Simulation summary

Zr₃CoGe₂ (Pnma) by MACE-MPA-0 (machine-learned potential) => heat of formation -0.71 eV atom⁻¹
CsRbPdS₂ (Imm2) by PET-MAD-S 1.6 (machine-learned potential) (remark: without LO-TO splitting) => maximum zone-center phonon frequency (no LO-TO splitting) 316 cm^-1
Y₄RuCu₃ (P4/mmm) by DFT (r2SCAN) => calculated energy band gap 0.00 eV
AuSnInSe₃ (Cmcm) by PET-OMat-S (machine-learned potential) => bulk modulus K 35 GPa
ordered PbSe₀.₅Te₀.₅ (100) (I4₁/amd), 9.4 Å thick film by TASK => calculated E_g (direct) 1.461 eV [experimental value: bulk PbSe0.5Te0.5 (alloy, Fm-3m): band gap = 0.3 eV (300 K, optical gap)]
Mg₂Cd₃STe₄ (112̄0) (R3m), 8.9 Å thick film by rSCAN => E_vac − E_CBM 3.60 eV
In₂AlBP₄ (Amm2), Ga atom occupying an Al lattice site, sublattice concentration 1/4 by PET-MAD-S 1.6+D3(BJ) (machine-learned potential) => substitution energy E_sub 0.39 eV
Ga₅AlAs₅Sb (Pm), neutral O interstitial defect, 24 atoms per supercell, pure elements as reference by r2SCAN+D3(BJ)-ATM (remark: doubtful: it includes the strain energy of another functional's geometry) => formation energy E_f -1.76 eV
LuAu₃ (Pmmn) by DFT (r2SCAN) => density of states within about 0.4 eV of the Fermi energy 0.331 states/eV per atom, Hill shear modulus 35.60 GPa, Hill Young's modulus E_H 97.49 GPa, Hill-averaged Poisson ratio 0.369, longitudinal wave speed c_L in a polycrystal 3.207 km s⁻¹, transverse sound velocity v_t of the polycrystalline aggregate 1.460 km s⁻¹
HfTi9Ge6 (P312), neutral Ti vacancy (site 4 of 4), 32-atom cell, from the pure elements by r2SCAN+SOC (remark: doubtful: it includes the strain energy of another functional's geometry) => formation energy E_f 2.38 eV
ordered K₀.₄Li₀.₆I (C2/m), Zn atom occupying a Li lattice site (4-fold site), sublattice concentration 1/9 by DFT-PBEsol => total spin moment m_s of the cell 1 μ_B, largest on-site spin moment 0.381 μ_B
SrAgIn (P6̄2m) by PET-OMAD-S (machine-learned potential) (remark: without LO-TO splitting) => maximum zone-center phonon frequency (no LO-TO splitting) 136 cm^-1
Pd₂Cu (101) (I4/mmm), 13.2 Å thick film by DFT (r2SCAN) => surface energy γ 1.79 J m⁻²
V₄C₃ (Cmmm), neutral C vacancy (site 1 of 2), 28 atoms per supercell by WC => density of states within about 0.4 eV of the Fermi energy 0.662 states/eV per atom
Sb₆S₂Se₂Te₅ (C2/m), 2D slab, 2-layer by r2SCAN+D3(BJ) => cleaving energy 0.31 J m⁻²
Sr2ZnTeO6 (C2/m), In substituting for Zn, 1 in 4 by hybrid DFT (HSE06) => calculated largest gap near E_F 2.822 eV, calculated E_gap (HOMO-LUMO) 0.000 eV [experimental value: undoped Sr2ZnTeO6 (C2/m): band gap = 4.14 eV (powder, 298 K, diffuse reflectance)]